With DD-RSH-CAM, we obtain for monoclinic K2CdGeS4 [C2, #5] a theoretical E_g (direct) of 4.235 eV.
With DFT (LDA), we obtain for Pb5SSe2Te2 [R3m] a theoretical E_g (direct) of 0.261 eV.
Calculations on Hg2SiTe4 [I-42m] with HLE16 yield a theoretical E_g (direct) of 1.233 eV.
With DD-r²SCANH, we obtain for trigonal Hf2PtS4Se2 [P3m1, #156] a theoretical E_g (direct) of 2.043 eV.
Calculations on orthorhombic Na2PbI4 [Cmmm, #65] with hybrid DFT (HSE06) yield a theoretical E_g (direct) of 3.787 eV.
With hybrid DFT (HSE06), we obtain for tetragonal B3N2As [I-4m2, #119] (-3.6% uniaxial strain along [001], other dimensions held) a theoretical E_g (direct) of 1.996 eV.
Calculations on monoclinic Mg2Ge2PBi3 [C2, #5] (+2.25% shear strain between [001] and [010]) with r²SCAN+rVV10 (remark: doubtful: the gap is so narrow that the bands may be crossed or inverted) yield a theoretical E_g (direct) of 0.097 eV.
Calculations on rhombohedral ordered Cd0.2Hg0.4Zn0.4Se [R3m, #160] (+3.6% biaxial strain in the (0001) plane, other dimensions held) with hybrid DFT (HSE06) yield a theoretical E_g (direct) of 0.680 eV.
With hybrid DFT (HSE06), we obtain for LiNbO3-type ZnTiO3 [R3c] (+3% biaxial strain in the (0001) plane) a theoretical E_g (direct) of 4.661 eV. In experiments on unstrained ZnTiO3 (R-3), the band gap is 3.06 eV.
Calculations on rhombohedral RbMg4Sb3 [R-3m, #166] with DFT (PBEsol) yield a theoretical E_g (direct) of 0.664 eV.
Calculations on rhombohedral sodium azide (NaN3) [R-3m, #166] with QSGW yield a theoretical E_g (direct) of 8.665 eV.
With QSGW, we obtain for HfPtS2Se2 [P3m1] a theoretical E_g (direct) of 2.016 eV.
Calculations on tetragonal ordered ZnSn0.5Si0.5As2 [I-42m, #121] (-1.6% biaxial strain in the (001) plane) with AK13 yield a theoretical E_g (direct) of 0.872 eV.
Calculations on trigonal Na2HfAs2 [P-3m1, #164] (on the lattice of Na2ThAs2) with TPSS yield a theoretical E_g (direct) of 0.752 eV.
With hybrid DFT (HSE06), we obtain for monoclinic TaNO [C2/m, #12] a theoretical E_g (direct) of 3.597 eV. In the lab, it shows a smallest direct gap of 2.59 eV (powder, optical).
With hybrid DFT (HSE06), we obtain for monoclinic CaGe2O5 (-1% biaxial strain in the (001) plane) a theoretical E_g (direct) of 4.769 eV.
Calculations on rhombohedral KGeSb [R3m, #160] with DFT (r2SCAN) yield a theoretical E_g (direct) of 0.609 eV.
With DFT (r2SCAN), we obtain for MgCu2SnTe3Se [Cm] a theoretical E_g (direct) of 0.318 eV.
Calculations on orthorhombic KCuSe [Cmcm, #63] with DFT (r2SCAN) yield a theoretical E_g (direct) of 1.935 eV.
With hybrid DFT (HSE06), we obtain for beta-yttrium disilicate a theoretical E_g (direct) of 6.595 eV.
Calculations on Cs2CdCl2Br2 [I4/mmm] with r²SCAN+D3(BJ) yield a theoretical E_g (direct) of 3.623 eV.
With GW (G0W0@HSE06), we obtain for rhombohedral zirconium(IV) nitride (Zr3N4) [R-3m, #166] (+0.8% biaxial strain in the (0001) plane) a theoretical E_g (direct) of 1.803 eV. Measurements on unstrained Zr3N4 (cubic Th3P4 type, I-43d) find a band gap of 1.6 eV (direct; spectroscopy combined with theory, soft X-ray spectroscopy).
Calculations on orthorhombic ordered Cd0.5Hg0.5S0.5Te0.5 [Pmm2, #25] (+1.6% biaxial strain in the (001) plane) with r²SCAN+rVV10 (remark: doubtful: the gap is so narrow that the bands may be crossed or inverted) yield a theoretical E_g (direct) of 0.136 eV.
With GFN1-xTB (tight binding), we obtain for zinc-blende Si0.5Ge0.5 (+3.6% uniaxial strain along [001], other dimensions held) a theoretical E_g (direct) of 1.696 eV.
With hybrid DFT (HSE06), we obtain for InB3N4 [Cm] a theoretical E_g (direct) of 1.878 eV.
With evGW0@r²SCAN, we obtain for double perovskite MgLa2GeO6 a theoretical E_g (direct) of 7.923 eV.
Calculations on tetragonal ordered K0.5Rb0.5MgBi [P4mm, #99] with WC yield a theoretical E_g (direct) of 0.403 eV.
With hybrid DFT (HSE06), we obtain for chalcopyrite CuBSe2 (-1.5% uniaxial strain along [001]) a theoretical E_g (direct) of 2.311 eV, an elastic strain energy of 1.009 meV/atom and a uniaxial tensile stress (negative in compression) of -1.194 GPa.
With hybrid DFT (HSE06), we obtain for Al3BN2P2 [P-4m2] (+2.4% biaxial strain in the (001) plane) a theoretical E_g (direct) of 1.444 eV, an elastic strain energy of 10.51 meV/atom and an average of the two in-plane principal stresses (tension taken as positive) of 5.340 GPa.
Calculations on pyrochlore lutetium titanate (+1% biaxial strain in the (001) plane) with DD-RSH-CAM+SOC yield a theoretical E_g (direct) of 5.408 eV.
With r²SCAN+SOC, we obtain for rhombohedral ordered Cd0.2Zn0.8S0.4Te0.6 [R3m, #160] a theoretical E_g (direct) of 0.623 eV.
With hybrid DFT (HSE06), we obtain for orthorhombic InGa2P3 [Imm2, #44] a theoretical E_g (direct) of 2.090 eV.